Simulation summary

As measured, Li2 Sn5 (P4/mbm) has a volume of 23.56 Å³/atom (diffraction). With r2SCAN meta-GGA, we obtain for tetragonal Li2 Sn5 (space group P4/mbm, No. 127) a volume of 23.5 Å³/atom.